Simulation summary

white tin (Sn) (P = 4.5 GPa) was studied in PBE+D3(BJ), where its theoretical energy band gap equals 0.0 eV. In the lab, Sn (I41/amd) at ambient pressure shows a band gap of 0 eV (a metal, no gap). NbC [#194] (in the NbN lattice) was studied in DFT (r2SCAN), where its theoretical energy band gap equals 0.0 eV. As measured, unstrained NbC (phase not stated) has a band gap of 0 eV (a metal, no gap). Within GW (G0W0 from PBE), KO₃Br [#160] is found to have a theoretical energy band gap of 6.1 eV. Within DFT (PBEsol), VN [#189] is found to have a theoretical energy band gap of 0.0 eV. Measurements on VN (NaCl type, Fm-3m) find a band gap of 0 eV (a metal, no gap).